We ran DFT (LDA) on antifluorite Na2Se (Fm-3m) and found that its Poisson's ratio (Hill average) is 0.258, its longitudinal speed of sound in a polycrystal is 4.252 km/s, its transverse speed of sound in a polycrystal is 2.429 km/s and its elastic Debye temperature is 276.6 K.

We ran DFT-PBE on cubic BaSnO3 (Pm-3m) and found that its Poisson's ratio (Hill average) is 0.231, its longitudinal speed of sound in a polycrystal is 6.102 km/s, its transverse speed of sound in a polycrystal is 3.609 km/s and its elastic Debye temperature is 487.2 K. In experiments on it, the Poisson's ratio is 0.22 (ceramic, 298 K, 95% dense, derived from measured E and G), the longitudinal speed of sound is 6373 m/s (cubic, ceramic, about 95% dense, ultrasonic pulse-echo), the transverse speed of sound is 3.82 km/s (polycrystal, 95% dense, 295 K, ultrasonic pulse-echo) and the Debye temperature is 522 K (cubic, ceramic, from elastic constants).

We ran DFT-PBEsol on PbSc3C (Pm-3m) and found that its Poisson's ratio (Hill average) is 0.188, its longitudinal speed of sound in a polycrystal is 5.798 km/s, its transverse speed of sound in a polycrystal is 3.595 km/s and its elastic Debye temperature is 447.4 K.

When VO (Pm-3m) is calculated with DFT-PBEsol, the Poisson's ratio (Hill average) is 0.259, the longitudinal speed of sound in a polycrystal is 9.357 km/s, the transverse speed of sound in a polycrystal is 5.340 km/s and the elastic Debye temperature is 828.0 K. As measured, VO (Fm-3m) has a Debye temperature of 614 K.

We ran DFT-PBEsol on antifluorite Rb2Te (Fm-3m) and found that its Poisson's ratio (Hill average) is 0.306, its longitudinal speed of sound in a polycrystal is 2.483 km/s, its transverse speed of sound in a polycrystal is 1.312 km/s and its elastic Debye temperature is 118.5 K.

When cubic InP (F-43m) (uniaxial [111] strain of +1.2%) is calculated with DFT-PBEsol, the Poisson's ratio (Hill average) is 0.287, the longitudinal speed of sound in a polycrystal is 4.761 km/s, the transverse speed of sound in a polycrystal is 2.600 km/s and the elastic Debye temperature is 292.9 K. Experiment gives unstrained InP (F-43m) a Poisson's ratio of 0.36 and a Debye temperature of 425 K. Experiment gives unstrained InP (zincblende, F-43m) a longitudinal speed of sound of 5.13 km/s (300 K) and a transverse speed of sound of 3.103 km/s (300 K, one of two shear modes).

We ran DFT-PBE on CsCl-type AgLi and found that its Poisson's ratio (Hill average) is 0.351.

We ran DFT-PBEsol on diamond cubic Si (at 6 gigapascals) and found that its Poisson's ratio (Hill average) is 0.275, its longitudinal speed of sound in a polycrystal is 9.048 km/s, its transverse speed of sound in a polycrystal is 5.038 km/s and its elastic Debye temperature is 626.7 K. Experiment gives Si (Fd-3m) at ambient pressure a longitudinal speed of sound of 9101 m/s, a transverse speed of sound of 5.41 km/s and a Debye temperature of 658 K (value at 0 K). Experiment gives Si (cubic, Fd-3m) at ambient pressure a Poisson's ratio of 0.28.

When zinc-blende CdTe (at 3 gigapascals) is calculated with DFT-PBEsol, the Poisson's ratio (Hill average) is 0.394, the longitudinal speed of sound in a polycrystal is 3.409 km/s, the transverse speed of sound in a polycrystal is 1.425 km/s and the elastic Debye temperature is 151.0 K. In the lab, CdTe (F-43m) at ambient pressure shows a Poisson's ratio of 0.4 and a longitudinal speed of sound of 3.08 km/s. In the lab, CdTe (sphalerite, F-43m) at ambient pressure shows a Debye temperature of 158 K (best fit to thermal property data). In the lab, CdTe (zincblende, F-43m) at ambient pressure shows a transverse speed of sound of 1.7 km/s (300 K).

We ran DFT-PBEsol on zinc-blende GaAs and found that its Poisson's ratio (Hill average) is 0.245, its Vickers hardness (empirical estimate) is 6.485 GPa, its longitudinal speed of sound in a polycrystal is 4.903 km/s, its transverse speed of sound in a polycrystal is 2.850 km/s and its elastic Debye temperature is 332.4 K. In the lab, it shows a Poisson's ratio of 0.24, a Knoop hardness of 750 kgf/mm² (50 g load), a longitudinal speed of sound of 5.15 km/s (acoustic velocity for backward Brillouin scattering), a transverse speed of sound of 3.35 km/s (single crystal, 300 K, piezoelectrically active shear mode) and a Debye temperature of 345 K (cubic, 300 K).

We ran DFT-PBEsol on body-centered cubic Mo and found that its Poisson's ratio (Hill average) is 0.306, its longitudinal speed of sound in a polycrystal is 6.570 km/s, its transverse speed of sound in a polycrystal is 3.476 km/s and its elastic Debye temperature is 465.4 K. As measured, it has a Poisson's ratio of 0.307, a longitudinal speed of sound of 6250 m/s (298 K), a transverse speed of sound of 3.4 km/s (293 K) and a Debye temperature of 450 K (calorimetric, low-temperature limit).

When KH (Fm-3m) is calculated with DFT-PBEsol, the Poisson's ratio (Hill average) is 0.201, the longitudinal speed of sound in a polycrystal is 4.455 km/s, the transverse speed of sound in a polycrystal is 2.724 km/s and the elastic Debye temperature is 321.2 K.

We ran DFT-PBE on rock-salt LiBr (Fm-3m) and found that its Poisson's ratio (Hill average) is 0.241, its longitudinal speed of sound in a polycrystal is 3.723 km/s, its transverse speed of sound in a polycrystal is 2.175 km/s and its elastic Debye temperature is 260.9 K. As measured, it has a Poisson's ratio of 0.267 (single crystal, 300 K), a longitudinal speed of sound of 3.62 km/s (at 298 K), a transverse speed of sound of 2.07 km/s (at 298 K) and a Debye temperature of 249 K (NaCl structure, 298 K, from elastic constants, from room-temperature elastic constants).

When rock-salt ScAs (Fm-3m) is calculated with DFT-PBEsol, the Poisson's ratio (Hill average) is 0.243, the longitudinal speed of sound in a polycrystal is 5.826 km/s, the transverse speed of sound in a polycrystal is 3.395 km/s and the elastic Debye temperature is 414.0 K.

When B1 BaO is calculated with DFT-PBEsol, the Poisson's ratio (Hill average) is 0.288, the longitudinal speed of sound in a polycrystal is 4.615 km/s, the transverse speed of sound in a polycrystal is 2.516 km/s and the elastic Debye temperature is 303.2 K. In the lab, BaO (Fm-3m) shows a Poisson's ratio of 0.297 (rock salt, 298 K, adiabatic, Hill average of single-crystal constants, ultrasonic pulse), a longitudinal speed of sound of 4.528 km/s (rock salt, 296 K, adiabatic, Hill average of single-crystal constants, ultrasonic pulse), a transverse speed of sound of 2.436 km/s (rock salt, single crystal, 298 K, Hill average from single-crystal constants, ultrasonic pulse) and a Debye temperature of 320 K.

We ran DFT-PBEsol on Mg3ZnO4 (Pm-3m) and found that its Poisson's ratio (Hill average) is 0.228, its longitudinal speed of sound in a polycrystal is 8.394 km/s, its transverse speed of sound in a polycrystal is 4.982 km/s and its elastic Debye temperature is 776.7 K.

When AuCu3-type Pt3Y is calculated with DFT (r2SCAN), the Poisson's ratio (Hill average) is 0.315, the longitudinal speed of sound in a polycrystal is 4.220 km/s, the transverse speed of sound in a polycrystal is 2.193 km/s and the elastic Debye temperature is 283.1 K.

We ran DFT-PBEsol on rock-salt LaP (Fm-3m) and found that its Poisson's ratio (Hill average) is 0.252, its longitudinal speed of sound in a polycrystal is 5.148 km/s, its transverse speed of sound in a polycrystal is 2.964 km/s and its elastic Debye temperature is 328.0 K.

We ran DFT-PBEsol on rock-salt InN (Fm-3m) and found that its Poisson's ratio (Hill average) is 0.256, its longitudinal speed of sound in a polycrystal is 6.106 km/s, its transverse speed of sound in a polycrystal is 3.498 km/s, its elastic Debye temperature is 498.6 K and its density of states within about 0.4 eV of the Fermi level is 0.029 states/eV per atom. Experimentally, InN (wurtzite, P63mc) has a Debye temperature of 660 K (calorimetric, calorimetry).

When zinc-blende BP (applied [110]–[001] shear of +2.25%) is calculated with DFT-PBEsol, the Poisson's ratio (Hill average) is 0.135, the longitudinal speed of sound in a polycrystal is 11.35 km/s, the transverse speed of sound in a polycrystal is 7.370 km/s and the elastic Debye temperature is 1065 K. In experiments on unstrained BP (F-43m), the Poisson's ratio is 0.19 and the Debye temperature is 985 K.

When C (Fd-3m) (at 3 GPa) is calculated with DFT-PBEsol, the Poisson's ratio (Hill average) is 0.084, the longitudinal speed of sound in a polycrystal is 18.11 km/s, the transverse speed of sound in a polycrystal is 12.21 km/s and the elastic Debye temperature is 2236 K. Experimentally, C (diamond, Fd-3m) at ambient pressure has a Poisson's ratio of 0.07 (indenter), a longitudinal speed of sound of 17.5 km/s, a transverse speed of sound of 12300 m/s and a Debye temperature of 1840 K (approximate value).

We ran DFT-PBEsol on B1 ScN and found that its Poisson's ratio (Hill average) is 0.191, its longitudinal speed of sound in a polycrystal is 9.953 km/s, its transverse speed of sound in a polycrystal is 6.149 km/s and its elastic Debye temperature is 903.0 K. In the lab, it shows a Debye temperature of 721 K.

We ran DFT-PBEsol on Mg2Si (Fm-3m) ((001) biaxial strain, ε = -1.6%) (remark: doubtful) and found that its Poisson's ratio (Hill average) is 0.189. In experiments on unstrained Mg2Si (Fm-3m), the Poisson's ratio is 0.18.

We ran DFT-PBEsol on pyrite FeS2 (at 15 gigapascals) and found that its Poisson's ratio (Hill average) is 0.212, its longitudinal speed of sound in a polycrystal is 9.319 km/s, its transverse speed of sound in a polycrystal is 5.636 km/s and its elastic Debye temperature is 815.6 K. In experiments on FeS2 (Pa-3) at ambient pressure, the Debye temperature is 630 K (calorimetric, Debye fit near T/theta = 0.3). In experiments on FeS2 (pyrite, Pa-3) at ambient pressure, the Poisson's ratio is 0.15, the longitudinal speed of sound is 8.1 km/s and the transverse speed of sound is 5.05 km/s.